| crystal | space group | system | experiment | theory | remark | result |
|---|---|---|---|---|---|---|
| MgScAlTe4 | I-4 | - | - | WC | - | computed band gap 1.28 eV |
| triclinic C6H6Cl6FeO9Ru2 | P-1 | 0.5 GPa | C6H6Cl6FeO9Ru2 (P-1) at ambient pressure: volume = 16.04 Å³/atom (120 K, diffraction) | r2SCAN+rVV10 | - | volume 14.9 Å³ per atom |
| triclinic C7H7Cl2CuN7 | P-1 | 1.5 GPa | - | rVV10 | doubtful: the cell isn't fully relaxed | computed band gap 0.35 eV |
| monoclinic Fe3Pd3Pt2Ni2 | Pm | +1.8% [100]/[010] shear strain | - | PBEsol | - | mean distance to the nearest neighbour 2.505 Å; shortest distance from Fe to its first shell of neighbours 2.412 Å; longest distance from Fe to its first shell of neighbours 2.953 Å |
| CaSnBi2O8 | Cmmm | - | - | MACE-MPA-0+D3(BJ) (machine-learned potential) | - | volume 13.9 Å³ per atom |
| B1 lead sulphide | - | -0.5% (110) biaxial strain | unstrained PbS (Fm-3m): highest zone-centre phonon = 65.04 cm⁻¹ (300 K, zone-centre TO phonon) | PBEsol | without LO-TO splitting | top optical phonon 81 cm⁻¹ |
| Nb7Ni6 | R-3m | at 20 GPa | - | r2SCAN-L | - | computed band gap 0.00 eV |
| tetragonal LiLuO2 | I41/amd | - | - | r2SCAN+D3(BJ) | - | computed smallest direct gap 4.495 eV |
| rhombohedral Sc2BiSbO6 | R3 | - | - | HSE06 | - | computed band gap 4.41 eV |
| tetragonal BaRhIrSi2 | I-4m2 | - | - | SCAN | - | density of states within about 0.2 eV of the Fermi level 0.229 states/eV per atom |
| tetragonal AgBiOSe | P4/nmm | - | - | PBEsol | - | mean electron mass 0.15 electron masses |
| Y2CuZn4Ga3 | P-4m2 | -1% biaxial strain in the (100) plane | - | r2SCAN | - | lattice constant c 10.40 Å; density 6.822 g/cm³; mean distance to the nearest neighbour 2.564 Å; shortest distance from Y to its first shell of neighbours 3.115 Å; longest distance from Y to its first shell of neighbours 3.354 Å; strain normal to the (100) plane 0.670 % |
| PtMn | P4/mmm | - | volume = 14.66 Å³/atom (diffraction) | HISS | - | volume 15.4 Å³ per atom |
| monoclinic Pb4Si7C | Pm | - | - | optB88-vdW | - | density of states within about 0.4 eV of the Fermi level 0.245 states/eV per atom |
| Sc3CoGa3Ge2 | P-62m | +1.5% uniaxial strain along [1-100] | - | MS-B86bl | - | density of states within about 0.2 eV of the Fermi level 0.300 states/eV per atom |
| trigonal Sn3SSe3Te2 | P3m1 | ordered P3m1 structure with 25% unlike-atom pairs | - | LDA | - | computed band gap 0.00 eV |
| trigonal BaScRhO6 | P-31c | -1% (0001) biaxial strain | - | r2SCAN | - | computed band gap 0.00 eV |
| orthorhombic zinc metasilicate (ZnSiO3) | Ibam | +1% [001] uniaxial strain | - | HSE06 | - | computed smallest direct gap 5.548 eV |
| cubic TiOsFeAl | F-43m | +1.2% (001) biaxial strain | - | LDA | - | orbital moment of the most magnetic element 0.058 μB; energy relative to the unstrained cell 3.980 meV/atom; mean in-plane stress, positive in tension 4.200 GPa |
| C2H7N3O2 | P-1 | -1.2% biaxial strain in the (010) plane | unstrained C2H7N3O2 (P-1): volume = 7.98 Å³/atom (293 K, diffraction) | r2SCAN+D3(BJ) | - | volume 7.5 Å³ per atom |
| hexagonal BaRu3Cu2 | P6/mmm | - | - | PBEsol | - | lowest optical phonon at the zone centre (negative if imaginary) -101.6 cm⁻¹ |
| triclinic C3S8 | P-1 | 2 GPa | - | MACE-MPA-0+D3(BJ) (machine-learned potential) | - | lowest optical phonon at the zone centre (negative if imaginary) 43.05 cm⁻¹ |
| InGa2Al2P5 | I-4m2 | -4.5% biaxial strain in the (001) plane | - | PET-OMat-S (machine-learned potential) | - | volume 20.8 Å³ per atom |
| rhombohedral MgTi2TaO6 | R3 | +1.6% (0001) biaxial strain | - | r2SCAN | - | strain normal to the (0001) plane -1.716 % |